At the r²SCAN level, TlCu2TaS4 [Ama2] (remark: has imaginary modes) shows a high-frequency dielectric constant of 6.00, a RI of 2.45, a refractive index anisotropy (Δn) of 0.143, a reflectance in the transparent region below the gap of 0.177, an electronic polarizability of 28.1 Å³ per formula unit and a largest ωLO among the polar modes of 436 cm^-1.
According to r2SCAN+U and HSE06, SrMn2(P2O7)2 [P-1] has a high-frequency dielectric constant of 2.99, a phonon contribution to the static permittivity of 5.30, a RI of 1.73, a refractive index anisotropy (Δn) of 0.112, a reflectance in the transparent region below the gap of 0.071 and an electronic polarizability of 24.5 Å³ per formula unit.
At the HSE level, Y6WO12 [R-3] shows a high-frequency dielectric constant of 3.96, a RI of 1.99, a refractive index anisotropy (Δn) of 0.047, a reflectance in the transparent region below the gap of 0.110 and an electronic polarizability of 30.4 Å³ per formula unit.
At the HSE level, CaTiF5 [C2/c] shows a high-frequency dielectric constant of 2.09, a RI of 1.44, a refractive index anisotropy (Δn) of 0.025, a reflectance in the transparent region below the gap of 0.033 and an electronic polarizability of 6.64 Å³ per formula unit.
According to r2SCAN and r2SCAN+rVV10, SnICl [Pnma] has a high-frequency dielectric constant of 6.04, a phonon contribution to the static permittivity of 33.1, a RI of 2.46, a refractive index anisotropy (Δn) of 0.369, a reflectance in the transparent region below the gap of 0.178 and an electronic polarizability of 14.2 Å³ per formula unit.
At the HSE level, HgCd2SeS2 [Cmc21] shows a high-frequency dielectric constant of 6.16, a RI of 2.48, a refractive index anisotropy (Δn) of 0.030, a reflectance in the transparent region below the gap of 0.181 and an electronic polarizability of 23.8 Å³ per formula unit.
According to r²SCAN, Ca6Ge2NF [Fm-3m] (remark: has imaginary modes) has a high-frequency dielectric constant of 13.7, a RI of 3.70, a refractive index anisotropy (Δn) of 0.000, a reflectance in the transparent region below the gap of 0.330, an electronic polarizability of 42.0 Å³ per formula unit and a largest ωLO among the polar modes of 491 cm^-1.
At the r²SCAN level, Mg6SnO8 [Fm-3m] shows a high-frequency dielectric constant of 3.08, a phonon contribution to the static permittivity of 6.63, a RI of 1.75, a refractive index anisotropy (Δn) of 0.000, a reflectance in the transparent region below the gap of 0.075 and an electronic polarizability of 15.2 Å³ per formula unit.
According to HSE, MgSc2F8 [C2/m] has a high-frequency dielectric constant of 2.24, a RI of 1.50, a refractive index anisotropy (Δn) of 0.077, a reflectance in the transparent region below the gap of 0.040 and an electronic polarizability of 9.06 Å³ per formula unit.
According to r²SCAN, ZnSe (zinc selenide) [P63mc] has a high-frequency dielectric constant of 6.38, a phonon contribution to the static permittivity of 3.04, a RI of 2.53, a refractive index anisotropy (Δn) of 0.002, a reflectance in the transparent region below the gap of 0.187 and an electronic polarizability of 6.97 Å³ per formula unit. In the lab, ZnSe (F-43m) shows an electronic permittivity of 5.9 and a refractive index of 2.4 (at 2500 nm).
According to r²SCAN, BaSrW2O8 [I-4m2] has a high-frequency dielectric constant of 2.91, a phonon contribution to the static permittivity of 4.00, a RI of 1.71, a refractive index anisotropy (Δn) of 0.090, a reflectance in the transparent region below the gap of 0.068 and an electronic polarizability of 20.2 Å³ per formula unit.
At the HSE level, SrCr2O4 [Pmmn] shows a high-frequency dielectric constant of 3.94, a RI of 1.98, a refractive index anisotropy (Δn) of 0.190, a reflectance in the transparent region below the gap of 0.109 and an electronic polarizability of 10.4 Å³ per formula unit.
At the r2SCAN+U and HSE06 level, BaTi8O16 [P-1] shows a high-frequency dielectric constant of 5.48, a phonon contribution to the static permittivity of 35.7, a RI of 2.34, a refractive index anisotropy (Δn) of 0.589, a reflectance in the transparent region below the gap of 0.161 and an electronic polarizability of 43.9 Å³ per formula unit.
At the HSE level, MgS [R3m] shows a high-frequency dielectric constant of 3.74, a RI of 1.93, a refractive index anisotropy (Δn) of 0.014, a reflectance in the transparent region below the gap of 0.101 and an electronic polarizability of 5.17 Å³ per formula unit. As measured, MgS (Fm-3m) has a refractive index of 2.268 (at 589 nm, 298 K). As measured, MgS (rock-salt, Fm-3m) has an electronic permittivity of 5.11.
According to HSE, perovskite potassium copper fluoride [I4/mcm] has a high-frequency dielectric constant of 2.34, a RI of 1.53, a refractive index anisotropy (Δn) of 0.023, a reflectance in the transparent region below the gap of 0.044 and an electronic polarizability of 4.90 Å³ per formula unit.
At the HSE level, KCoO2 [P4/nmm] shows a high-frequency dielectric constant of 3.62, a RI of 1.90, a refractive index anisotropy (Δn) of 0.039, a reflectance in the transparent region below the gap of 0.097 and an electronic polarizability of 6.36 Å³ per formula unit.